Computed values

Crystal	Space group	System	observed	Functional	Volume [Å³/atom]
IO2F (iodyl fluoride)	Cc	-	-	rVV10	15.9
Ba2ScBiO6	R-3	biaxially strained by +2% in the (0001) plane	-	DFT (r2SCAN)	15.2
KTlPdCl3Br	Pm	-	-	rVV10	30.4
Al3BN2P2	P-4m2	-	-	optB88-vdW	13.3
HfTiTe6	Pm	-	-	r2SCAN+rVV10	28.3
SnGe5P6	Cm	at 3 GPa	-	rVV10	22.0
Pb3Sn2S3Se2	R3m	-	-	SevenNet-0 (machine-learned potential)	27.4
CdHgTe2	R3m	-	-	PBEsol+D3(BJ)	33.5
C15 NbCr2	Fd-3m	-1.2% uniaxial strain along [110]	unstrained NbCr2 (Fd-3m): volume = 14.13 Å³/atom (diffraction)	DFT (r2SCAN)	13.7
WReS3Se	P3m1	-	-	rVV10	19.0
In3Al2N4As	R3m	biaxially strained by -3% in the (10-10) plane	-	DFT (PBEsol)	15.1
VCuPd2	F222	-	-	DFT (PBEsol)	13.4